Computed values

Task: estimate the PBE result for Ti4WCN4 (P3m1, no. 156).
Answer: net moment 0.1 μB/atom

Q: What does revPBE give for FePd3 (P4/mmm) (remark: not the ground state)?
A: The net moment is 1.0 μB/atom.
Experimentally, FePd3 (Cu3Au type, Pm-3m) has a saturation moment per atom of 1.1 μB (polycrystal, atomically ordered, extrapolated to 0 K, magnetisation).

Q: What does r2SCAN give for L12 MnPt3 (Pm-3m, no. 221) (at 6 GPa)?
A: The net moment is 1.1 μB/atom.
As measured, MnPt3 (Pm-3m) at ambient pressure has a saturation moment per atom of 1.01 μB.

Q: What does PBE+U give for Rb2K2Mn2O5 (P21/c, no. 14)?
A: The net moment is 0.7 μB/atom.

Q: What does PBE give for a free-standing 2D crystal of NiCl2 (strained +1.2% along both in-plane axes)?
A: The net moment is 0.7 μB/atom.

Task: estimate the r2SCAN result for VNbO4 (Pc, no. 7) (biaxially strained by -0.8% in the (001) plane).
Answer: net moment 0.3 μB/atom

Q: What does PBE give for PbRuO4 (Cmmm, no. 65) (at 8 GPa)?
A: The net moment is 0.0 μB/atom.

Q: What does LDA give for CaMnBi2 (P4/nmm, no. 129) (biaxially strained by +3.6% in the (100) plane)?
A: The net moment is 0.0 μB/atom.

Task: estimate the PBEsol result for Co2Pd (P-3m1, no. 164).
Answer: net moment 1.2 μB/atom

Q: What does PBE give for MgMn3F8 (Immm)?
A: The net moment is 0.4 μB/atom.

Q: What does r2SCAN give for Zr2CrB2 (P4/mbm) (on the lattice of Nb2CrB2)?
A: The net moment is 0.3 μB/atom.

Task: estimate the PBEsol result for HfWTi2O8 (C222).
Answer: net moment 0.1 μB/atom

Q: What does PBE give for BaMnZn2 (P4/mmm) (spins alternating (100) planes)?
A: The net moment is 0.0 μB/atom.

Q: What does PW91 give for cubic SrRuO3 (at 6 GPa) (remark: not the ground state)?
A: The net moment is 0.3 μB/atom.
Experiment gives SrRuO3 (GdFeO3-type orthorhombic perovskite, Pnma) at ambient pressure a saturation moment per atom of 0.32 μB (approximate).

Task: estimate the r2SCAN result for BaFe2TiO6 (R3) (+2% uniaxial strain along [0001]).
Answer: net moment 0.0 μB/atom

Task: estimate the PBE result for ordered Fe3Ge0.5Si0.5 (P4/mmm, no. 123).
Answer: net moment 1.6 μB/atom

Q: What does r2SCAN give for RuMnO4 (Pmmm, no. 47)?
A: The net moment is 0.0 μB/atom.

Q: What does PBEsol give for FeCoMnNi (Pmmm, no. 47) (fixed FeCoPdNi cell) (remark: doubtful)?
A: The net moment is 1.8 μB/atom.
As measured, unstrained FeCoMnNi (fcc, Fm-3m) has a saturation moment per atom of 0.19 μB (as-cast, not at 0 K).

Task: estimate the PBEsol result for ordered Zr0.5Ti0.5Cu (Cm, no. 8).
Answer: net moment 0.0 μB/atom

Task: estimate the PBE result for Co3Ni4Cu (P4mm, no. 99) (uniaxially strained by -1% along [100]).
Answer: net moment 0.9 μB/atom

Task: estimate the PBE result for ScCo2Ge2 (Pbcm, no. 57).
Answer: net moment 0.0 μB/atom

Task: estimate the PBE result for Co2Ge (Pnma, no. 62) ((010) biaxial strain, ε∥ = +2%, ε⊥ = 0).
Answer: net moment 0.4 μB/atom

Q: What does PBE+U give for 1T-Li2MnO2 (+1.5% strain along [0001], no Poisson relaxation)?
A: The net moment is 1.0 μB/atom.

Q: What does WC give for TaNb4VN6 (P4/mmm, no. 123)?
A: The net moment is 0.1 μB/atom.